First-principles data

Compound, Space group, Case, Theory, Remark, Atomic volume [Å3/atom], experimental value
trigonal HfTiWN₃, "P3m1, trigonal", -, GGA-PBE, -, 10.5, -
orthorhombic MnNi₂Ge₂, "Cmcm, orthorhombic", -, GGA-PBE, -, 14.2, -
orthorhombic Ge₂N₂O, "Cmc2₁, orthorhombic", -, PET-OMat-S (machine-learned potential), -, 14.3, volume = 13.68 Å³/atom (diffraction)
B2 ScRu, "Pm3̄m, cubic", uniaxial strain ε = -1.5% along [110], GGA-PBE, -, 16.4, unstrained ScRu (Pm-3m): volume = 16.43 Å³/atom (diffraction)
InAl2P3, Pmm2, +3% uniaxial strain along [010], r²SCAN, -, 22.4, -
orthorhombic CoNiGeSi, "Pmn2₁, orthorhombic", -, GGA-PBEsol, -, 12.2, -
hexagonal TaN (tantalum mononitride), "P6₃/mmc, hexagonal", -, r²SCAN, -, 10.8, volume = 9.89 Å³/atom (diffraction)
monoclinic ordered TiSi₀.₅Ge₁.₅, "C2, monoclinic", -, MACE-MPA-0 (machine-learned potential), -, 15.5, -
rhombohedral Li₄TaBiNb₂O₁₂, "R3, rhombohedral", -, GGA-PBEsol, -, 10.7, -
HfZr2O6, C2, -, GGA-PBEsol, -, 24.8, -
monoclinic Ba₂LaNbO₆, "C2/m, monoclinic", biaxially strained by -1.2% in the (001) plane, GGA-PBEsol, -, 15.6, unstrained Ba2LaNbO6 (C2/m): volume = 16.10 Å³/atom (diffraction)
tetragonal ordered Hf₀.₃₇₅Ti₀.₆₂₅N, "P4mm, tetragonal", -, SevenNet-l3i5 (machine-learned potential), -, 10.5, -
monoclinic Mg₂SO₄, "P2/c, monoclinic", -, GGA-PBE, -, 16.1, -
cubic AlF₃ (aluminium fluoride), "Pm3̄m, cubic", relaxed from Pm-3m, GGA-PBE, -, 12.1, AlF3 (R-3c): volume = 10.92 Å³/atom (diffraction)
monoclinic Cd₃SeTe₂, "C2, monoclinic", biaxially strained by -1.5% in the (001) plane, bond-order (force field), doubtful: it relaxed to a cell whose proportions differ from the given one's by over 8%, 27.7, -
orthorhombic InI (indium(I) iodide), "Cmcm, orthorhombic", -, PET-OMat-S+D3(BJ) (machine-learned potential), -, 35.8, volume = 37.20 Å³/atom (diffraction)
CoNiSi4, R-3m, -, r2SCAN+rVV10, -, 12.6, -
orthorhombic SiS2, Ibam, +0.8% biaxial strain in the (001) plane, PBE+D3(BJ), -, 24.2, unstrained SiS2 (Ibam): volume = 24.96 Å³/atom (diffraction)
hexagonal Zr₃C₂, "P6₃/mmc, hexagonal", -, PET-MAD-S 1.6 (machine-learned potential), -, 16.0, -
trigonal In₂GaP₃, "P3m1, trigonal", -, MACE-MPA-0 (machine-learned potential), -, 24.8, -
monoclinic TaNb₅N₆, "Cm, monoclinic", biaxially strained by -1.5% in the (001) plane, GGA-PBE, -, 10.5, -
rhombohedral ScInGa₂O₆, "R3, rhombohedral", biaxially strained by +0.75% in the (0001) plane, MACE-MPA-0 (machine-learned potential), -, 11.4, -
rhombohedral PtNi₃Si₄, "R3, rhombohedral", -, GGA-PBE, -, 12.4, -
tetragonal NaBiTi₂O₆ (bismuth sodium titanate), "P4mm, tetragonal", biaxially strained by +0.5% in the (001) plane, DFT-LDA, -, 11.7, -
rocksalt table salt, -, -, PBE+SOC, -, 23.3, "volume = 22.43 Å³/atom (298 K, diffraction)"
tetragonal BaNi₂As₂, "I4/mmm, tetragonal", -, GGA-PBEsol, -, 19.3, -
orthorhombic CsPbBr3, Pnma, -, GGA-PBEsol, -, 36.7, "volume = 39.66 Å³/atom (293 K, diffraction)"
Sn2Ge3Pb3, Pm, -, GGA-PBE, -, 34.2, -
hexagonal SiO₂ (silicon dioxide), "P6₄22, hexagonal", -, GGA-PBE, -, 13.9, volume = 13.23 Å³/atom (diffraction)
cubic Mn₆FeCu, "Pm3̄, cubic", -, PET-OMat-S (machine-learned potential), -, 11.2, -
tetragonal CuCd₂GaS₄, "I4̄2m, tetragonal", -, GGA-PBE, -, 22.4, -
orthorhombic BiNbZr₂H₆, "Amm2, orthorhombic", external pressure of 1.5 GPa, rVV10, -, 12.1, -